Calculated properties

Crystal  Space group  System  Functional  Remark  Result  expt.
triclinic LiSeO₄  No. 2  -  HSE06  -  calculated band gap 5.13 eV  -
tetragonal Pb₄HgO₅  No. 87  -  PBEsol+SOC  doubtful  hole mass (harmonic mean over directions) 0.516 m_e  -
trigonal WNb₂S₂Te₄  No. 156  -  rev-vdW-DF2  -  formation energy -0.48 eV per atom  -
orthorhombic bismuth niobate (BiNbO₄)  No. 36  -2% uniaxial strain along [010]  PBEsol  -  volume 13.5 Å³ per atom  unstrained BiNbO4 (P-1): volume = 13.55 Å³/atom (diffraction)
Mg5HgO6  C2/m  -  HSE06  -  calculated band gap 3.02 eV  -
trigonal Ac₂SeTeBr₂  No. 164  -  PBEsol  -  calculated band gap 0.39 eV  -
trigonal Li₃ScBi₂  No. 164  -  HSE06  -  calculated band gap 0.00 eV  -
cubic WPt₇  No. 225  -  rVV10  -  volume 16.1 Å³ per atom  -
rhombohedral CsCrTe₂  No. 160  -  PBEsol  -  volume 31.1 Å³ per atom  -
monoclinic ordered ScSi₀.₂₅Ge₀.₇₅  No. 8  Cm order  LDA  -  density of states within about 0.4 eV of the Fermi level 0.536 states/eV per atom  -
tetragonal CaAg₆Ga₂  No. 123  -  PBEsol  -  volume 18.3 Å³ per atom  -
tetragonal cesium tetrachloromanganate(II) (Cs₂MnCl₄)  No. 139  -  r²SCAN+rVV10  not the ground state  mean electron effective mass 1.26 electron masses  -